With GGA-PBEsol, we obtain for As2PN5 (space group Cm) a mean electronic relative permittivity of 6.379 and a long-wavelength refractive index (mean over directions) of 2.526. With GGA-PBEsol, we obtain for Cu substituting for Zn in Be3ZnO3Se (space group Pm) (1 in 4) a lattice constant a of 5.238 Å, a lattice constant b of 2.993 Å, a lattice constant c of 5.523 Å, a mean distance from the doped site to its 3 nearest neighbours of 2.129 Å and a change in volume per atom of -0.655 %. With r²SCAN, we obtain for the (110) monoclinic Sn2Cd2Ni3 surface (space group C2/m) (8.0 Å thick layer) a work function of 4.08 eV. Calculations on Sb_Zr in monoclinic hafnium zirconate (space group C2/m) (doped with 25% antimony) with LDA yield a net spin moment of the cell of 0.971 μB and a largest spin moment on one atom of 0.234 μB. Calculations on Ruddlesden-Popper barium orthoplumbate (space group I4/mmm) with GGA-PBEsol yield a lattice constant a of 4.311 Å, a lattice constant c of 13.21 Å, a density of 7.383 g/cm³, a mean distance to the nearest neighbour of 2.267 Å and a shortest distance between two atoms of 2.153 Å. Experimentally, it has a = 4.296, c = 13.229 Å (diffraction) and a density of 7.34 g/cm³ (tetragonal). Calculations on a neutral O vacancy in Hf5N5O2 (space group C2/m) (36-atom cell) with r²SCAN yield a density of states within about 0.4 eV of the Fermi level of 0.122 states/eV per atom. Calculations on Ga_Si in orthorhombic carborundum (space group Imm2) ((110)-oriented, in-plane biaxial strain of -3%, 1 of 16 sites doped) with GGA-PBEsol (remark: doubtful) yield a mean distance from the doped site to its 4 nearest neighbours of 1.963 Å. Calculations on V_Si^0 (site 2 of 4) in orthorhombic TiZrSi4 (space group Amm2) (pure-element reservoirs, 30-atom supercell) with MACE-MPA-0 (machine-learned potential) yield a formation energy of 1.24 eV. Calculations on Zr substituting for Sc (site 1 of 3) in Sc3InN4 (space group C2/m) (8.33% Zr) with GGA-PBEsol yield a lattice constant a of 21.00 Å, a lattice constant b of 3.200 Å, a lattice constant c of 5.543 Å, a mean distance from the doped site to its 6 nearest neighbours of 2.224 Å and a change in volume per atom of 0.304 %. Calculations on a two-dimensional structure of HgGeBr3Cl3 with PBE+D3 (remark: doubtful) yield an ionization potential of 6.94 eV. Calculations on Cd2MgZnS2Se2 (space group Fmm2) with GGA-PBE yield a mean electron effective mass of 0.14 electron masses. Calculations on the (100) orthorhombic SiGe surface (space group Pmma) (slab thickness 5.9 Å, H-passivated) with GGA-PBE yield a distance between the film's outermost nuclei other than H of 3.943 Å and a shortest distance between two atoms other than H of 2.357 Å.